DFT results

We ran r2SCAN meta-GGA on Ba4B2O6BrCl (space group P3m1) and found that its static dielectric constant ε0 is 8.8. We ran DFT (PBEsol) on ScInN2 (space group P3m1, no. 156) and found that its static dielectric constant ε0 is 13.1. When Cs2Y2S3Te (space group P3m1, no. 156) is calculated with DFT (PBEsol), the static dielectric constant ε0 is 13.2. We ran r2SCAN+D3(BJ) on YAl3N4 (space group R3m, no. 160) and found that its static dielectric constant ε0 is 11.2. We ran DFT (PBEsol) on CsNaSe (space group P4/nmm, no. 129) (in the RbNaSe lattice) and found that its static dielectric constant ε0 is 8.1. We ran r2SCAN meta-GGA on KInCl3 (space group R3, no. 146) (+0.5% (0001) biaxial strain) and found that its static dielectric constant ε0 is 9.8. When Al5C3N (space group P63mc, no. 186) ((10-10) biaxial strain, ε∥ = +3%, ε⊥ = 0) is calculated with r2SCAN meta-GGA, the static dielectric constant ε0 is 15.6. Experimentally, unstrained C (Fd-3m) has a static permittivity of 5.7 (roughly). We ran DFT (PBEsol) on cubic diamond (C) (+3% (110) biaxial strain) and found that its static dielectric constant ε0 is 6.0. When Ba3Sc4O9 (space group R-3, no. 148) (+1.5% (11-20) biaxial strain) is calculated with r2SCAN meta-GGA, the static dielectric constant ε0 is 30.8. We ran DFT (PBEsol) on GaNbO4 (space group F-43m, no. 216) and found that its static dielectric constant ε0 is 4.3. When MgZnO2 (space group Cm, no. 8) is calculated with DFT (PBEsol), the static dielectric constant ε0 is 7.6. When BaSrI2Br2 (space group Pmn21, no. 31) is calculated with DFT (PBEsol), the static dielectric constant ε0 is 10.6.